Within HSE12, CuBaAs2 (space group #63) is found to have a calculated energy band gap of 0.00 eV.

Within HISS, CaHf2Ir2 (space group I4/mmm) (on the lattice of CaNb2Ir2) is found to have a calculated energy band gap of 0.00 eV.

Within DFT-PBEsol, ordered Mg0.5Zn0.5O (space group #187) (+2.4% axial strain along [1-100] at fixed cross-section) (remark: doubtful: two programs disagree under PBEsol) is found to have a calculated energy band gap of 1.07 eV. In the lab, Mg0.5Zn0.5O (alloy) shows a band gap of 4.5 eV (film).

AlCrMnB2 (space group #12) was studied in DFT (r2SCAN), where its calculated energy band gap equals 0.00 eV.

Ga2Cd2CaN4 (space group #8) (at the lattice parameters of CaMg2Ga2N4) was studied in evGW@r2SCAN, where its calculated energy band gap equals 1.65 eV.

Cu2GaAlO4 (space group P-6m2) was studied in r2SCAN+D4, where its calculated energy band gap equals 1.66 eV. When CuAl0.5Ga0.5O2 (alloy, R-3m) is measured, the band gap is 2.84 eV (optical absorption).

Within hybrid DFT (HSE06), HfK2TeO6 (space group #225) (+1.2% uniaxial strain parallel to [001]) is found to have a calculated energy band gap of 4.25 eV.

TiTaSi (space group #189) (at the lattice parameters of ZrTiSi) was studied in hybrid DFT (HSE06), where its calculated energy band gap equals 0.00 eV.

Within hybrid DFT (HSE06), Al3Ru2 (space group #139) (+1% uniaxial strain parallel to [100]) is found to have a calculated energy band gap of 0.00 eV.

Within mBJ, SnPb3Se4 (space group #166) ((0001) plane strained biaxially by -3%, remaining dimensions unchanged) is found to have a calculated energy band gap of 0.22 eV.

Within WC, Al2CaGe2O8 (space group #147) is found to have a calculated energy band gap of 3.82 eV.

Ga3AsSb2 (space group #156) was studied in r2SCAN+D3(BJ), where its calculated energy band gap equals 0.00 eV.

Within hybrid DFT (HSE06), wurtzite beryllium monoxide (space group #186) is found to have a calculated energy band gap of 9.59 eV. When it is measured, the band gap is 10.6 eV.

ordered AlP0.2Sb0.8 (space group #82) (biaxial ε∥ = +2.4%, (001) plane) was studied in hybrid DFT (HSE06), where its calculated energy band gap equals 1.58 eV.

Within MN15, HgAl2Se2 (space group R-3m) is found to have a calculated energy band gap of 3.57 eV.

RuCoAl (space group Cmcm) (-1.6% biaxial strain in the (001) plane) was studied in hybrid DFT (HSE06), where its calculated energy band gap equals 0.00 eV.

Within optB88-vdW, Ga6AuLa (space group #123) (P = 5 GPa) is found to have a calculated energy band gap of 0.00 eV.

IrMo3 (space group #223) (-2% uniaxial strain parallel to [111]) was studied in mBEEF, where its calculated energy band gap equals 0.00 eV. When unstrained IrMo3 (Pm-3n) is measured, the band gap is 0 eV (a metal, no gap).

Si3C (space group P-4m2) (-0.8% biaxial strain in the (001) plane) was studied in DFT (r2SCAN), where its calculated energy band gap equals 0.00 eV.

Within hybrid DFT (HSE06), SnCdCa (space group #186) is found to have a calculated energy band gap of 0.00 eV.

ordered Mo0.75W0.25O3 (space group #1) (biaxial ε∥ = +3%, (001) plane) was studied in hybrid DFT (HSE06), where its calculated energy band gap equals 2.83 eV.

Within HSE12, CuGeP2 (space group #122) (biaxial ε∥ = +2%, (001) plane) is found to have a calculated energy band gap of 0.00 eV.

Within HISS, FeIr7 (space group Fm-3m) (at 5 GPa) (remark: not the ground state) is found to have a calculated energy band gap of 0.00 eV.

HfRb2Cl2I4 (space group #12) (+1% axial strain along [100] at fixed cross-section) was studied in HSEsol, where its calculated energy band gap equals 3.26 eV.

Zn3SnSSe3 (space group #156) was studied in LAK, where its calculated energy band gap equals 0.64 eV.

ordered MgSe0.5S0.5 (space group #26) was studied in DSH, where its calculated energy band gap equals 4.84 eV.

Within vdW-DF3-opt1, TlTa3 (space group #123) (P = 4.5 GPa) is found to have a calculated energy band gap of 0.00 eV.

Zr2MgO5 (space group #63) was studied in hybrid DFT (HSE06), where its calculated energy band gap equals 6.06 eV.

ordered Cd0.25Zn0.75S (space group #38) was studied in hybrid DFT (HSE06), where its calculated energy band gap equals 2.83 eV. In experiments on Cd0.25Zn0.75S (alloy, P63mc), the band gap is 3.2 eV (film, optical absorption).

Within PBEsol+SOC, RhMn3 (space group #221) is found to have a calculated energy band gap of 0.00 eV.

Within M06, gamma-trisilicon tetranitride (space group #227) (+0.8% uniaxial strain parallel to [001]) is found to have a calculated energy band gap of 5.67 eV. Experiment gives unstrained Si3N4 (cubic spinel, Fd-3m) a band gap of 4.8 eV (powder, soft X-ray absorption and emission spectroscopy).

CaGeF6 (space group #166) was studied in hybrid DFT (HSE06), where its calculated energy band gap equals 8.18 eV.